{"compound": "AlN₂Sc", "space_group": "P3m1", "system": "(112̄0) surface plane, 8.3-Å-thick slab", "method": "GGA-PBE", "calculated VBM–CBM gap [eV]": 2.1}
{"compound": "AlSbW", "space_group": "Fmm2", "method": "GGA-PBE", "calculated VBM–CBM gap [eV]": 0.0}
{"compound": "AlBr₄Cs", "space_group": "Pnma", "system": "(001) surface plane, 10.3-Å-thick slab", "method": "DFT-LDA", "calculated VBM–CBM gap [eV]": 4.1}
{"compound": "CGeSi₁₀", "space_group": "Cm", "method": "PW91", "calculated VBM–CBM gap [eV]": 0.0}
{"compound": "GaS", "system": "ultrathin sheet", "method": "HSE", "calculated VBM–CBM gap [eV]": 3.3}
{"compound": "Al₂MgSi₂", "system": "thin film exposing the (112̄0) face, ~8 Å thick, indexed on the ordered crystal's axes, outermost Al replaced by Sn", "method": "HSE", "calculated VBM–CBM gap [eV]": 0.0}
{"compound": "Ge₂SSe", "space_group": "P2₁/m", "measured": "Ge2SSe (alloy, Pnma): band gap 1.38 eV (polarised absorption and photoreflectance)", "method": "GW (G0W0@PBE)", "calculated VBM–CBM gap [eV]": 1.5}
{"compound": "BiSbTe₃", "space_group": "R3m", "system": "ultrathin sheet, thickness 1 layer", "method": "PBE0@PBE", "calculated VBM–CBM gap [eV]": 1.8}
{"compound": "PdPtSe₂Te₂", "space_group": "Pm", "system": "ultrathin sheet, thickness of 2 layers", "method": "PBE+D3(BJ)", "calculated VBM–CBM gap [eV]": 0.0}
{"compound": "CHf₄P₄", "space_group": "I4/mmm", "system": "(100) surface plane, 9.1-Å-thick slab", "method": "GGA-PBEsol", "calculated VBM–CBM gap [eV]": 0.2}
{"compound": "As₂Ba₂Cd", "space_group": "Cmc2₁", "system": "(100) surface plane, 9.1-Å-thick slab", "method": "HSE06@PBE", "calculated VBM–CBM gap [eV]": 1.1}
{"compound": "HfSiO4", "space_group": "Cmmm", "measured": "HfSiO4 (amorphous): band gap 6.0 eV", "method": "HSE06@PBE", "calculated VBM–CBM gap [eV]": 3.8}
{"compound": "GeSSnTe", "space_group": "R3m", "system": "(112̄0) surface plane, 8.2-Å-thick slab", "method": "HSE", "calculated VBM–CBM gap [eV]": 1.1}
{"compound": "O₈Si₂SnTi", "space_group": "P3", "method": "MS2", "calculated VBM–CBM gap [eV]": 3.8}
{"compound": "Li", "space_group": "Fm-3m", "system": "(001) surface, 19.4 Å film", "measured": "bulk Li (phase not stated): band gap 0 eV (a metal, no gap)", "method": "SCAN", "calculated VBM–CBM gap [eV]": 0.0}
{"compound": "ilmenite-type GeMgO₃", "measured": "GeMgO3 (Pbca): optical gap 5.68 eV (polycrystal, 295 K, diffuse reflectance)", "method": "GGA-PBEsol", "calculated VBM–CBM gap [eV]": 3.9}